LiNa2O3 (space group Cm) / AK13 / mean electronic dielectric constant ε_∞: 1.977 / directionally averaged long-wavelength refractive index: 1.406
SnSi4C (space group Imm2), at 4 GPa / HSE06 / calculated energy band gap: 0.00 eV
SnTi2 (space group I4/mmm) / r2SCAN-L / average DOS within approximately ±0.2 eV of the Fermi level: 1.123 states/eV per atom / average Fermi velocity: 1.806 10⁵ m/s
Sr2SbCl (space group R-3m), on the lattice of Sr2AsCl / PBEsol (remark: without LO-TO splitting) / ω_max(Γ): 154 cm-1
ZnNiPtHf (space group Imm2) / HSE12s / calculated energy band gap: 0.00 eV
Ag8TeF6 (space group R-3) / r2SCAN / mean atomic volume: 15.9 Å³/atom
Ta2HfS4Se2 (space group P-3m1) / r2SCAN+rVV10 / mean atomic volume: 21.3 Å³/atom
In4Sb3Bi (space group P-43m), (001) biaxial strain, ε = +3% / LDA+SOC / mean atomic volume: 35.2 Å³/atom
PtMn3 (space group Pm-3m), +3% biaxial strain in (110), no Poisson relaxation / r2SCAN / average DOS within approximately ±0.2 eV of the Fermi level: 0.683 states/eV per atom / average Fermi velocity: 3.703 10⁵ m/s / spin polarization near the Fermi level: -40.96 % / maximum site-projected spin moment: 3.677 μ_B; vs lab value: PtMn3 (Pm-3m): ordered moment = 3 μB (for Mn, give or take 0.3, at 77 K, by neutron diffraction, on a powder)
CuAgAsO4 (space group I-4) / PBEsol / mean atomic volume: 13.2 Å³/atom
Cu2CdSiS4 (space group I-42m) / PBEsol (remark: doubtful) / mean electronic dielectric constant ε_∞: 7.968 / directionally averaged long-wavelength refractive index: 2.823
ThTlInF6 (space group P-6), +3% biaxial strain in the (0001) plane, other dimensions held / r2SCAN (remark: without LO-TO splitting) / ω_max(Γ): 428 cm-1